Compound  Space group  System  Theory  Remark  Result  experimental value
ScHfTi2N4  P2/m  -  r2SCAN  -  formation enthalpy -2.00 eV atom⁻¹  -
ordered MnS0.4Te0.6  R3m  -  r2SCAN  not the ground state  calculated bandgap 0.29 eV  -
Ta2CdC  P63/mmc  -  rev-vdW-DF2  -  mean atomic volume 15.4 A^3/atom  -
ScZrSi2Sb2  P4mm  -  PET-MAD-S 1.6 (machine-learned potential)  -  isotropic shear modulus μ (Hill approximation) 66.69 GPa; Hill-averaged Young's modulus 160.5 GPa; elastic constant C11 145.0 GPa; elastic constant C12 63.53 GPa; elastic constant C13 58.73 GPa; elastic constant C33 158.5 GPa  -
TiRuRhGe  F-43m  -  PBEsol+SOC  -  calculated bandgap 0.00 eV  -
BaAl2B2O7  R32  -  SevenNet-0+D3(BJ) (machine-learned potential)  -  formation enthalpy -2.90 eV atom⁻¹  -
CsRb2NbSe3Te  Cm  -  PBEsol  -  formation enthalpy -1.01 eV atom⁻¹  -
TaMoCo4  F-43m  -  PBEsol  -  incompressibility 287 GPa  -
ZrTi2CuCd2  I4/mmm  -  r2SCAN  -  formation enthalpy -0.07 eV atom⁻¹  -
ordered Sn0.25Ge0.5Si0.25O2  C2/m  -  HSE06  -  calculated minimum direct energy gap 3.895 eV  -
SrLa2Ga3  P4/mmm  -  MACE-MPA-0 (machine-learned potential)  -  isotropic shear modulus μ (Hill approximation) 21.92 GPa; Hill-averaged Young's modulus 55.80 GPa; elastic constant C11 57.84 GPa; elastic constant C12 33.54 GPa; elastic constant C13 30.83 GPa; elastic constant C33 62.23 GPa  -
sodium bismuth fluoride  I41/amd  -  PBEsol  without LO-TO splitting  highest phonon wavenumber at q = 0 (without LO–TO splitting) 429 cm-1  -
Cu2HgPbSSe3  Cm  on the lattice of Cu2HgGeSSe3  r2SCAN  without LO-TO splitting  highest phonon wavenumber at q = 0 (without LO–TO splitting) 328 cm-1  -
Sc2MoAl5  I4mm  on the lattice of Sc2MoGa5  AM05  -  D(E) averaged from about 0.2 eV below to about 0.2 eV above EF 0.479 states/eV per atom  -
Ga2Se2Te  I41md  uniaxial strain ε = -1% along [001]  HSE06  -  mean atomic volume 29.2 A^3/atom  unstrained Ga2Se2Te (I41md): volume 28.26 Å³/atom (diffraction)
CaAl2C2  P-3m1  -  PBEsol  -  incompressibility 130 GPa  -
Sr2PbSe3  P-3m1  -  PET-OMat-S (machine-learned potential)  -  mean atomic volume 31.0 A^3/atom  -
In3Al3As4Sb2  Cm  -  PET-OMat-S (machine-learned potential)  -  isotropic shear modulus μ (Hill approximation) 26.34 GPa; Hill-averaged Young's modulus 67.30 GPa; Voigt-Reuss-Hill Poisson ratio ν_VRH 0.277; empirical-model Hv 3.978 GPa; longitudinal sound velocity vl (polycrystalline) 4.271 km s⁻¹; transverse sound velocity vt of the polycrystalline aggregate 2.371 km s⁻¹  -
MgCu2GeSe3Te  Cm  -  HSE06  -  mean atomic volume 24.3 A^3/atom  -
ZnS  P3m1  +2% biaxial strain in the (11-20) plane  MACE-MPA-0 (machine-learned potential)  -  energy relative to the unstrained structure 6.412 meV/atom; half-trace of the in-plane stress tensor (compression negative) 2.521 GPa  -
KNa2As  Fm-3m  -  r2SCAN  -  calculated bandgap 1.25 eV  -
Cs2Al2As2S  C2/m  -  r2SCAN  without LO-TO splitting  highest phonon wavenumber at q = 0 (without LO–TO splitting) 403 cm-1  -
Sn3Ge5  Cm  -  r2SCAN  -  calculated bandgap 0.00 eV  -
Li7TaO6  R3  -  r2SCAN50+SOC  -  calculated bandgap 9.46 eV  -
CuNiSn  P42/mmc  -  r2SCAN  -  unit-cell edge length a 4.233 Å; lattice parameter c 5.400 Å; density ρ 8.272 g/cm^3; mean nearest-neighbour (NN) spacing 2.510 Å  -
Ti2Ag3  C2/m  -  r2SCAN  -  mean distance between the silver site and the 12 closest atoms 2.897 Å  -
Ag9Li  P4/mmm  on the lattice of Ag9Cu  r2SCAN  doubtful  D(E) averaged from about 0.2 eV below to about 0.2 eV above EF 0.243 states/eV per atom  -
VTi3C4  I4/mmm  -  PBEsol  -  lowest Γ-point phonon frequency excluding acoustic modes (imaginary reported as negative) 271.1 cm-1; phonon-induced electrical resistivity parallel to the basal plane at 300 K 27.82 μΩ·cm; phonon-limited resistivity along the c axis at 300 K 22.48 μΩ·cm; e-ph coupling constant 0.468; electron mean free path (EMFP) at 300 K 5.448 nm  -
La6MoO12  R-3  biaxially strained by +0.75% in the (10-10) plane  r2SCAN  -  static dielectric constant κ 33.1  -
Ca2La4Pd5Pt  I4/mmm  -  PBEsol  -  longitudinal sound velocity vl (polycrystalline) 3.451 km s⁻¹; transverse sound velocity vt of the polycrystalline aggregate 1.645 km s⁻¹; Debye temperature (elastic) 194.1 K  -
BaPbF6  R-3m  -  PBEsol  without LO-TO splitting  highest phonon wavenumber at q = 0 (without LO–TO splitting) 512 cm-1  -
ordered Na0.5Li1.5BeTeS  Cm  -  r2SCAN  -  largest normal-mode wavenumber at the simulation cell's Brillouin-zone center 581.7 cm-1  -